First-principles data

compound & space group & case & method & atomic volume [Å^3/atom] & experimental value \\
\hline
rhombohedral zinc tin nitride & R3m & - & DFT-LDA & 13.1 & - \\
orthorhombic In$_{3}$GaSbBi$_{3}$ & Pmm2 & -0.5% axial strain in the [100] direction & vdW-DF-C09 & 28.7 & - \\
trigonal Mg$_{4}$Se$_{3}$Te & P3m1 & - & DFT (PBE) & 28.6 & - \\
monoclinic Co$_{4}$Ni$_{4}$Si$_{3}$Ge & Pm & -1% axial strain in the [010] direction & PET-OMat-S (machine-learned potential) & 11.0 & - \\
Mn3PtNi2Sb3 & P3m1 & - & SevenNet-0 (machine-learned potential) & 18.3 & - \\
orthorhombic Ba$_{3}$Al$_{2}$Sn$_{2}$ & Immm & +0.8% (001) biaxial strain & PET-OMat-S (machine-learned potential) & 36.7 & unstrained Ba3Al2Sn2 (Immm): volume = 35.41 Å³/atom (diffraction) \\
hexagonal HCdOCl & P6$_{3}$mc & +2.4% axial strain in the [11$\bar{2}$0] direction & PET-OMat-S (machine-learned potential) & 16.1 & unstrained HCdOCl (P63mc): volume = 14.87 Å³/atom (diffraction) \\
rhombohedral W$_{2}$Rh$_{2}$C & R$\bar{3}$m & - & DFT (PBEsol) & 12.8 & - \\
orthorhombic Ba$_{3}$CaSi$_{8}$ & Cmmm & - & SevenNet-l3i5 (machine-learned potential) & 24.6 & - \\
orthorhombic SrCdH$_{4}$ & Cmc2$_{1}$ & under 2 GPa pressure & r²SCAN+D3(BJ) & 12.2 & - \\
double perovskite BYNO & - & -2% (111) biaxial strain & PET-OMAD-S (machine-learned potential) & 14.6 & unstrained Ba2YNbO6 (Fm-3m): volume = 14.99 Å³/atom (diffraction) \\
orthorhombic Mn$_{2}$FeCo$_{3}$Ni$_{6}$ & Pmm2 & +1.6% (001) biaxial strain & DFT (PBE) & 11.4 & - \\
cubic rubidium zinc fluoride & - & - & SevenNet-0 (machine-learned potential) & 14.7 & RbZnF3 (P63/mmc): volume = 14.50 Å³/atom (diffraction) \\
cubic ScTaReZn & F$\bar{4}$3m & - & MACE-MPA-0 (machine-learned potential) & 16.4 & - \\
SnHfSe4 & Cmmm & - & DFT (PBEsol) & 26.3 & - \\
trigonal Mo₂ReS₈W & P3m1 & - & PBE+D3(BJ) & 17.2 & - \\
CuPt-ordered Ga$_{2}$PAs & R3m & +1.5% axial strain in the [0001] direction & MACE-MPA-0 (machine-learned potential) & 22.4 & - \\
YPdIn & F-43m & - & r2SCAN meta-GGA & 24.5 & - \\
orthorhombic InB$_{3}$N$_{4}$ & Imm2 & under 3 GPa pressure & rev-vdW-DF2 & 10.1 & - \\
AlGaO3 & R-3 & - & DFT (PBEsol) & 9.3 & - \\
W2MoSi6 & C222 & - & RPBE & 13.7 & - \\
SiGe5P8 & Pm & - & PET-OMat-S (machine-learned potential) & 23.3 & - \\
InI & Cmcm & -1.6% uniaxial strain along [010] & PET-OMat-S+D3(BJ) (machine-learned potential) & 35.5 & unstrained InI (Cmcm): volume = 37.20 Å³/atom (diffraction) \\
tetragonal LiBGeO$_{4}$ & I$\bar{4}$ & -2.4% (001) biaxial strain & DFT (PBEsol) & 9.8 & unstrained LiBGeO4 (I-4): volume = 9.99 Å³/atom (diffraction) \\
β-copper(I) tetraiodomercurate(II) & I$\bar{4}$2m & -1.2% (100) biaxial strain & DFT (PBEsol) & 31.4 & unstrained Cu2HgI4 (I-42m): volume = 32.45 Å³/atom (diffraction) \\
Al2PAs & P3m1 & -0.75% biaxial strain in the (0001) plane & r2SCAN meta-GGA & 21.4 & - \\
trigonal NbWS$_{3}$Te & P3m1 & +3% (0001) biaxial strain & PBE+D3(BJ) & 20.0 & - \\
orthorhombic YSc$_{2}$Ga$_{2}$N$_{5}$ & Imm2 & +1.6% axial strain in the [001] direction & PET-OMAD-S+D3(BJ) (machine-learned potential) & 11.1 & - \\
rhombohedral Ru$_{4}$GeSi$_{3}$ & R3 & -1% (0001) biaxial strain & PET-OMAD-S (machine-learned potential) & 13.0 & - \\
cubic BaSrZr$_{2}$O$_{6}$ & Fm$\bar{3}$m & under 7.5 GPa pressure & DFT (PBE) & 14.2 & - \\
B4 magnesium selenide & - & - & rSCAN & 26.1 & - \\
tetragonal VAu$_{4}$ & I4/m & -1.2% (110) biaxial strain & DFT-LDA & 15.9 & - \\